{"compound": "rhombohedral magnesium indium nitride (MgIn₂N₂)", "space_group": "R3̄m", "method": "HSE06 with independent particles", "electronic permittivity by independent particles on HSE06's bands": 7.74, "absorption coefficient at 248 nm on HSE06's bands [per μm]": 94.11}
{"compound": "monoclinic Cu₂SiTe₃", "space_group": "Cc", "method": "phonons at Γ and the response to a field (r²SCAN)", "static permittivity, as AMSET was given it": 15.9, "polar phonon's effective energy [meV]": 27}
{"compound": "tetragonal intermetallic MnAu", "space_group": "P4/mmm", "method": "r2SCAN meta-GGA", "net magnetic moment [μB/atom]": 0.00}
{"compound": "tetragonal gallium tantalum oxide (GaTaO₄)", "space_group": "I4₁md", "system": "spin-unpolarized", "method": "r2SCAN meta-GGA", "volume [Å³/atom]": 10.8}
{"compound": "cubic aluminum tantalum nitride (AlTa₃N₄)", "space_group": "Pm3̄m", "method": "r2SCAN meta-GGA", "density [g/cm³]": 12.57, "energy above competing phases [meV/atom]": 570, "cohesive energy [eV/atom]": 6.68, "states at Fermi level [per eV per atom]": 0.44}
{"compound": "orthorhombic cesium samarium cadmium selenide (CsSmCdSe₃)", "space_group": "Cmcm", "experiment": "density = 5.529 g/cm³ (orthorhombic, 153 K, calculated from X-ray cell)", "method": "r²SCAN+rVV10", "density [g/cm³]": 5.50, "energy above competing phases [meV/atom]": -10}
{"compound": "CdInSbTe", "space_group": "R3m", "system": "temperature: 300", "method": "Boltzmann equation in PET-MAD, on a structure that the potential relaxed and DFT didn't", "mean lattice thermal conductivity at 300 K by the Boltzmann equation in a learned potential [W/(m K)]": 5.93, "lattice thermal conductivity in its best direction at 300 K by the Boltzmann equation in a learned potential [W/(m K)]": 6.05, "lattice thermal conductivity in its worst direction at 300 K by the Boltzmann equation in a learned potential [W/(m K)]": 5.67, "ratio of the best direction's lattice thermal conductivity to the worst's at 300 K by the Boltzmann equation in a learned potential": 1.07, "mean lattice thermal conductivity with one isotope of each element at 300 K by the Boltzmann equation in a learned potential [W/(m K)]": 5.99, "mean width of the phonons, as a share of their frequency, at 300 K by the Boltzmann equation in a learned potential [%]": 1.55}
{"compound": "Tb3AuO6", "space_group": "P-1", "method": "r²SCANh", "volume [Å³/atom]": 13.6}
{"compound": "Ca₃Ga₂Si₃O₁₂ garnet(1 0 0) surface", "method": "r2SCAN meta-GGA", "remark": "may be polar", "surface energy [J/m2]": 1.72}
{"compound": "NaAgGa6", "space_group": "P4/mmm", "method": "r2SCAN meta-GGA", "bulk modulus [GPa]": 54}
{"compound": "α-SnS", "space_group": "Pnma", "experiment": "thermal conductivity = 3.03 W/(m K) (single crystal, 298 K, lattice part, before Se alloying), thermal conductivity = 2.42 W/(m K) (single crystal, 300 K, light flash and DSC)", "method": "r²SCAN+rVV10", "lattice thermal conductivity along a at 300 K by the Boltzmann equation in r2SCAN [W/(m K)]": 1.43, "lattice thermal conductivity along b at 300 K by the Boltzmann equation in r2SCAN [W/(m K)]": 4.19, "lattice thermal conductivity along c at 300 K by the Boltzmann equation in r2SCAN [W/(m K)]": 1.79, "free path beyond which half of the heat is carried at 300 K by the Boltzmann equation in r2SCAN [nm]": 12.6, "mean lattice thermal conductivity with one isotope of each element at 300 K by the Boltzmann equation in r2SCAN [W/(m K)]": 2.52, "share of the heat-carrying phonons' scattering that is by four-phonon collisions at 300 K by the Boltzmann equation in r2SCAN [%]": 10.5}
{"compound": "tetragonal La₄SbTe₇", "space_group": "P4̄m2", "system": "gap: HSE06, wavelength: 248, period: 100, width: 30, height: 150", "method": "Meep, on PBEsol", "wire-grid extinction ratio at 248 nm [dB]": 32.1, "wire-grid transmittance at 248 nm [%]": 47}
{"compound": "tetragonal ordered Hg₀.₂₅Zn₀.₇₅Te", "space_group": "I4̄2m", "method": "HSE06 hybrid DFT", "computed band gap [eV]": 1.55}
{"compound": "orthorhombic aluminum tantalum oxide (AlTa₂O₆)", "space_group": "Cmmm", "method": "r²SCAN0", "static dielectric constant": 25.3}
{"compound": "orthorhombic lithium vanadium nitride (LiVN₂)", "space_group": "Pna2₁", "method": "r2SCAN meta-GGA", "net magnetic moment [μB/atom]": 0.00}
{"compound": "skutterudite CoSb₃", "experiment": "volume = 23.69 Å³/atom (diffraction)", "method": "r2SCAN meta-GGA", "volume [Å³/atom]": 23.2}